[SOGGA] CsRb2LuI6 (space group R3): lowest zone-centre optic mode frequency (negative when imaginary) = 24.15 cm⁻¹, direction-averaged optical dielectric constant = 3.134, polarization-averaged long-wavelength refractive index = 1.770, Δn (ne − no) = -0.001
[r2SCAN meta-GGA] PdPt2Al3 (space group P4/mmm): enthalpy of formation = -0.96 eV per atom
[r2SCAN meta-GGA] Si3P4 (space group Fd-3m): enthalpy of formation = -0.01 eV per atom
[DFT (PBEsol)] Ti2MoCu6 (space group P6/mmm): D(E) averaged from about 0.2 eV below to about 0.2 eV above EF = 0.409 states/eV per atom, polycrystalline shear modulus in the Voigt-Reuss-Hill approximation = 82.94 GPa, VRH Young's modulus = 214.9 GPa, elastic tensor component C11 = 323.1 GPa, elastic tensor component C12 = 117.9 GPa, elastic tensor component C13 = 90.75 GPa
[DFT (PBEsol)] SrAl4O7 (space group C2/c), +2% equibiaxial strain in (001), other strain components zero: lowest zone-centre optic mode frequency (negative when imaginary) = 97.97 cm⁻¹, direction-averaged optical dielectric constant = 2.827, polarization-averaged long-wavelength refractive index = 1.681; vs expt.: unstrained SrAl4O7 (C2/c): refractive index = 1.623 (at 589 nm, middle principal value)
[TASK] CuAu-ordered InGaP2, uniaxially strained by -1% along [001]: theoretical bandgap energy = 2.07 eV; vs expt.: unstrained InGaP2 (phase not stated): band gap = 1.8 eV
[HSE06@PBE] NaLaSe2 (space group R-3m): theoretical lowest direct bandgap = 3.530 eV
[HLE16] Rb2NbSeCl5 (space group I4mm), at p = 6 GPa: theoretical lowest direct bandgap = 1.445 eV
[HSE06 hybrid DFT] Sn2AlNbO6 (space group Pmm2): enthalpy of formation = -2.10 eV per atom
[DFT-LDA] RbNaS (space group F-43m): cell volume per atom = 29.7 A^3/atom; vs expt.: RbNaS (P4/nmm): volume = 27.78 Å³/atom (diffraction)
[HSE06+D3] alpha-As2Te3 (space group C2/m), -1% biaxial strain in the (001) plane: theoretical bandgap energy = 0.75 eV; vs expt.: unstrained As2Te3 (C2/m): band gap = 1.0 eV (298 K)
[rMGGAC] SrMgS2 (space group P4/mmm): hole effective mass (harmonic mean over directions) = 0.544 mₑ
[BLYP] SrRhO6I (space group P312): theoretical bandgap energy = 0.42 eV
[r2SCAN meta-GGA] Cs4Li4PoTe3 (space group I4mm) (remark: without LO-TO splitting): top zone-centre optical mode = 303 cm⁻¹
[PBEsol+SOC] AgCuAsO4 (space group I-4): maximum atom-resolved spin moment = 0.522 μB, largest orbital moment magnitude on any atom = 0.110 μB
[r2SCAN meta-GGA] Sn2Ge2STe3 (space group R3m), (0001) in-plane biaxial strain of +3%: lattice parameter a = 4.359 Å, c = 42.78 Å, density ρ = 5.644 g cm⁻³, mean distance to the closest neighbouring atom = 2.889 Å, minimum distance from Sn to its nearest neighbors = 2.778 Å, longest center-to-vertex distance in the Sn coordination polyhedron = 3.413 Å
[PET-OMat-S (machine-learned potential)] Ba3La (space group Fm-3m): lowest zone-centre optic mode frequency (negative when imaginary) = 53.17 cm⁻¹
[r2SCAN meta-GGA] Cu4SnPbSe6 (space group Cm): cell volume per atom = 23.8 A^3/atom
[HSE06 hybrid DFT] RbLiO (space group F-43m): enthalpy of formation = -0.85 eV per atom
[HSE06+D3] Li2TeI3Br3 (space group Cm): theoretical bandgap energy = 2.79 eV
[r2SCAN meta-GGA] Co4NiPtGa6 (space group I4/mmm), at 15 GPa: D(E) averaged from about 0.4 eV below to about 0.4 eV above EF = 0.341 states/eV per atom
[PET-OMAD-S (machine-learned potential)] LaInTe2 (space group Amm2): bulk modulus B0 = 47 GPa
[DFT (PBEsol)] CdZnHg2STe3 (space group Amm2) (remark: without LO-TO splitting): top zone-centre optical mode = 231 cm⁻¹
[r2SCAN meta-GGA] AgZn2GaS4 (space group I-42m): hole effective mass (harmonic mean over directions) = 0.602 mₑ
[r2SCAN+rVV10] Sr3Sc4O9 (space group R-3): enthalpy of formation = -3.60 eV per atom
[DFT-LDA] RbTlO (space group R3m): bulk modulus B0 = 34 GPa
[MACE-MPA-0+D3(BJ) (machine-learned potential)] w-BN (space group P63mc), +2.25% [1-100]/[11-20] shear strain (remark: without LO-TO splitting): top zone-centre optical mode = 1097 cm⁻¹; vs expt.: unstrained BN (hexagonal, P63/mmc): highest zone-centre phonon = 1370 cm⁻¹ (Lorentz oscillator parameters from literature infrared data)
[r2SCAN meta-GGA] Li2TlAsSe4 (space group I-42m): enthalpy of formation = -0.69 eV per atom
[r2SCAN+rVV10] AlSbSiS (space group P3m1): theoretical lowest direct bandgap = 1.209 eV
[optB88-vdW] Cs4Ag2PAs (space group Amm2): enthalpy of formation = -0.45 eV per atom
[r2SCAN meta-GGA] LaCuGa2 (space group R-3m): D(E) averaged from about 0.2 eV below to about 0.2 eV above EF = 0.466 states/eV per atom, average Fermi velocity = 5.440 10⁵ m/s
[HSE06 hybrid DFT] La2S3 (space group P-3m1): theoretical bandgap energy = 3.18 eV; vs expt.: La2S3 (phase not stated): band gap = 2.91 eV